DFT results

Task: estimate the PBEsol result for Al5P3As2 (space group R3m).
Answer: bulk modulus 81 GPa

Q: What does LDA give for L10 TiGa (space group P4/mmm, No. 123)?
A: The volume is 14.7 Å³/atom.

Q: What does LDA give for V2MoFe (space group Fm-3m)?
A: The volume is 12.3 Å³/atom.

Task: estimate the r²SCAN result for Fr2LuAgI3Br3 (space group Fmm2, No. 42).
Answer: density 5.659 g/cm³, mean distance to the nearest neighbour 3.090 Å, lattice constant a 11.38 Å, lattice constant b 11.89 Å, lattice constant c 11.71 Å and mean distance from Br to its 2 nearest neighbours 2.846 Å

Task: estimate the vdW-DF2 result for 3R-WSe2 (space group R3m, No. 160) (+1% (0001) biaxial strain).
Answer: energy relative to the unstrained cell 2.477 meV/atom and mean in-plane stress, positive in tension 1.697 GPa

Task: estimate the r²SCAN result for HfZr3C2N2 (space group Pmmm, No. 47) (in the unit cell of HfTi3C2N2).
Answer: phonon-limited resistivity at 300 K 7.8 μΩ cm

Task: estimate the r²SCAN result for NaBiSe2 (space group R3m, No. 160).
Answer: lattice constant a 4.159 Å, lattice constant c 21.99 Å, density 5.895 g/cm³ and mean distance to the nearest neighbour 2.979 Å
Experiment gives NaBiSe2 (NaCl type, disordered cations, Fm-3m) a density of 6.4 g/cm³ (powder, pycnometer).

Q: What does PET-MAD-S 1.6 (machine-learned potential) give for LaYTl2S4 (space group P2/m)?
A: The energy of formation is -1.77 eV/atom.

Q: What does HSE06 give for La2BiO2 (space group I4/mmm, No. 139) (+2.25% shear deformation between [001] and [100]) (remark: without LO-TO splitting)?
A: The top optical phonon is 440 cm-1.

Q: What does PBEsol give for MgCd4S3Te2 (space group I-4m2, No. 119)?
A: The mean electron mass is 0.11 m_e.

Q: What does r²SCAN give for Cs3RbAu4 (space group Pm-3m)?
A: The hole mass (harmonic mean over directions) is 0.563 m_e.

Task: estimate the LDA result for Zn2Hg2STe3 (space group R3m) (on the lattice of Cd2Hg2STe3).
Answer: calculated band gap 0.00 eV

Q: What does HSE06+D3 give for beta-InSe (uniaxial strain ε = -1% along [1-100])?
A: The calculated band gap is 1.34 eV.
Measurements on unstrained InSe (P63/mmc) find a band gap of 1.34 eV (single crystal, 17 K, optical absorption edge).

Q: What does r²SCAN give for AgAlS2 (space group R-3m, No. 166)?
A: The calculated smallest direct gap is 2.593 eV.
When AgAlS2 (I-42d) is measured, the band gap is 3.13 eV (single crystal, room-temperature gap).

Q: What does PBEsol give for Sc2AgGa3 (space group P3m1, No. 156)?
A: The energy of formation is -0.57 eV/atom.

Q: What does HSE06 give for Al3PAs2 (space group Cmc21)?
A: The calculated smallest direct gap is 2.777 eV.